First-principles data

At the mTASK level, chalcopyrite CdSnAs2 ((110) biaxial strain, ε = -1.5%) shows a calculated VBM–CBM gap of 0.49 eV. In the lab, unstrained CdSnAs2 (I-42d) shows a band gap of 0.26 eV.
At the DFT (r2SCAN) level, Ag2InSbSe4 (I-4m2, no. 119) ((001) biaxial strain, ε = -0.5%) shows an average DOS within approximately ±0.2 eV of the Fermi level of 0.228 states/eV per atom, a strain energy Es of 0.534 meV per atom and a mean in-plane stress σ∥ (positive = tensile) of -0.729 GPa.
According to MACE-MPA-0 (machine-learned potential), MgYAg2 (P63/mmc) has an E_form of -0.31 eV/atom.
According to GW (G0W0 from PBE), SrPb3 (Pm-3m, no. 221) has a calculated VBM–CBM gap of 0.00 eV. Measurements on it find a band gap of 0 eV (a metal, no gap).
At the OFR2 level, CaLiGa3 (I-4m2, no. 119) ([100] axis strained by -4.5%, remaining dimensions unchanged) shows an average DOS within approximately ±0.2 eV of the Fermi level of 0.350 states/eV per atom.
According to DFT (r2SCAN), Sr3Mg2P4 (C2/m) (+2% biaxial strain in the (100) plane) has an a-axis length of 15.96 angstrom, a cell length b of 4.424 angstrom, a c-axis lattice parameter of 6.985 angstrom, a crystal density of 3.176 g/cm³, an average nearest-neighbor distance of 2.682 angstrom and a shortest Sr–neighbor distance in the first coordination shell of 3.051 angstrom.
According to DFT (r2SCAN), Y2Pd3ZnSi4 (P-4m2, no. 115) ((001) biaxial strain, ε = +2%) has a volume per atom of 17.3 Å³ per atom.
According to DFT (PBEsol), Ti2CrPt9 (P4/mmm, no. 123) (biaxially strained by -3% in the (110) plane, cell otherwise fixed) has an average nearest-neighbor distance of 2.660 angstrom, a shortest Pt–neighbor distance in the first coordination shell of 2.654 angstrom and a longest Pt–neighbour distance in the first coordination sphere of 2.749 angstrom.
At the WC level, InS (Pnnm) (+1.5% uniaxial strain along [001], other dimensions held) (remark: doubtful: a control may not isolate what it is meant to, or may not be quite as described) shows a calculated VBM–CBM gap of 1.68 eV. Measurements on unstrained InS (orthorhombic, Pnnm) find a band gap of 1.9 eV.
At the DFT (r2SCAN) level, Sc4RhLi2Ga (R-3m) shows an average DOS within approximately ±0.2 eV of the Fermi level of 0.697 states/eV per atom.
According to PET-OMat-S (machine-learned potential), Pb6S2SeTe3 (Pmmm, no. 47) (biaxially strained by +1.5% in the (001) plane, cell otherwise fixed) has a strain energy Es of 4.354 meV per atom and a mean in-plane stress σ∥ (positive = tensile) of 1.398 GPa.
According to MACE-MPA-0 (machine-learned potential), Pd9Ni2Se (P4/mmm) has a volume per atom of 14.9 Å³ per atom.